Simulation summary

| Compound | Space group | System | Functional | Remark | Result | experimental value |
|---|---|---|---|---|---|---|
| CdI2-type MgBr2 | P-3m1 | sheet, 4 layers | HSE06@PBE | - | ionization energy 8.08 eV | - |
| gallium antimonide (GaSb) | - | (110) surface plane, t_film = 17.3 Å | rVV10 | - | calculated smallest direct gap 0.443 eV | bulk GaSb (zincblende, F-43m): band gap = 0.81 eV (4 K) |
| tungsten disulfide (WS2) | - | sulfur-site nitrogen in a sheet, substitution level 1/24 | DFT-PBEsol | - | ionization energy 5.51 eV | - |
| zirconium cobalt hydride (ZrCoH3) | No. 63 | (100) surface plane, t_film = 3.5 Å | DFT-PBEsol | - | work function 3.67 eV | - |
| SnPbSSe | No. 160 | - | hybrid DFT (HSE06) | - | calculated band gap 0.44 eV | - |
| lithium hexafluorostannate (Li2SnF6) | No. 162 | (10-10) surface plane, t_film = 17.5 Å | hybrid DFT (HSE06) | - | calculated band gap 7.76 eV | - |
| titanium monosilicide (TiSi) | No. 65 | (100) surface plane, t_film = 14.5 Å | PW91 | - | work function 3.84 eV | - |
| AlGaAs2 | No. 8 | (010) surface plane, t_film = 6.0 Å | DFT-PBEsol | - | ionization energy 5.21 eV | - |
| Fe4SeS3 | - | sheet | WC | doubtful: the cell and its end members may not have kept one structure | energy of mixing from FeS and FeSe as such sheets -3.965 meV/atom | - |
| rock-salt yttrium arsenide | No. 225 | (001) surface plane, t_film = 23.0 Å | WC | doubtful: it includes the strain energy of another functional's geometry | surface energy 0.80 J/m2 | - |
| GeSi8C3 | No. 8 | neutral germanium-on-carbon antisite (site 1 of 3), 36 atoms per supercell | SCAN | - | density of states within about 0.4 eV of the Fermi level 0.085 states/eV per atom | - |
| iron palladium (FePd) | No. 166 | (11-20) surface plane, t_film = 5.4 Å | PET-OMat-S (machine-learned potential) | - | surface energy 1.73 J/m2 | - |
| Al5As3Sb2 | C2 | Se substituting for Sb, 1 in 6 | DFT-PBE | - | lattice constant a 13.17 Å; lattice constant b 5.909 Å; lattice constant c 9.318 Å; mean distance from the doped site to its 4 nearest neighbours 2.609 Å; change in volume per atom -1.283 % | - |
| NbSiC2 | P63mc | - | PBE+SOC | - | density of states within about 0.4 eV of the Fermi level 0.410 states/eV per atom | - |
| GeSi2N4 | P21/m | (010) surface, 7.5 Å film | WC | - | calculated band gap 0.93 eV | - |
| Sr3Ga3Si2TaO14 | P321 | neutral O vacancy (next to 1 Ga and 1 Ta), 46-atom cell | DFT (r2SCAN) | - | calculated widest gap near the Fermi level 3.015 eV; calculated gap between filled and empty levels 3.015 eV | - |
| Ga3InS4 | No. 156 | neutral vacant sulfur site (site 2 of 4), 32 atoms per supercell, pure elements as reference | PBE+D3(BJ) | - | defect formation energy 3.23 eV | - |
| SnGe4 | No. 12 | - | DFT (r2SCAN) | - | density of states within about 0.4 eV of the Fermi level 0.035 states/eV per atom | - |
| ZnCd4SeS4 | No. 8 | - | PET-OMAD-S (machine-learned potential) | - | bulk modulus 60 GPa | - |
| CdPO3 | - | sheet | hybrid DFT (HSE06) | - | calculated band gap 3.25 eV | - |
| ZnCl2 | Pna21 | (100) surface, 9.6 Å film | HSE06@PBE | - | calculated band gap 4.76 eV | - |
| Tl2KCsO2 | No. 2 | neutral vacant potassium site, 36 atoms per supercell, pure elements as reference | DFT-PBEsol | - | defect formation energy 2.29 eV | - |
| gallium nitride (GaN) | - | neutral gallium self-interstitial, N-rich chemical potentials, 36 atoms per supercell, biaxial ε∥ = +0.75% in (0001) | DFT-PBE | - | defect formation energy 9.28 eV | - |
| zirconium silicate (ZrSiO4) | - | (001) film, ca. 8 Å thick | HSE06@PBE | - | ionization energy 8.70 eV | - |
| In2SeS | R3m | sheet, 2 layers | RPBE+D3 | doubtful | ionization energy 5.84 eV | - |
| HfO2 | Pca21 | - | PET-MAD-S 1.6 (machine-learned potential) | - | volume 11.1 Å³/atom | HfO2 (P21/c): volume = 11.53 Å³/atom (diffraction) |
| LiSbSe2 | No. 8 | (010) surface plane, t_film = 5.6 Å | DFT (LDA) | - | calculated smallest direct gap 0.231 eV | - |
| ScSb3Se2Te4 | Pm | - | DFT (LDA) | - | hole mass (harmonic mean over directions) 0.133 m_e | - |
| InGaAl5PAs6 | Cm | - | GFN1-xTB (tight binding) | - | shear modulus (Hill average) 26.48 GPa; Young's modulus (Hill average) 69.86 GPa; highest zone-centre vibration of the computed cell 423.0 cm⁻¹; Poisson's ratio (Hill average) 0.319; Vickers hardness (empirical estimate) 3.998 GPa; longitudinal speed of sound in a polycrystal 4.854 km/s | - |
| ZnCdMgTe3 | No. 156 | - | DFT-PBE | - | energy of formation -0.58 eV/atom | - |
| GaAl5In2As8 | No. 44 | - | PET-OMat-S (machine-learned potential) | - | volume 25.0 Å³/atom | - |
| GaAl3B4N4As4 | No. 187 | - | PBE+D3(BJ) | - | energy of formation -0.09 eV/atom | - |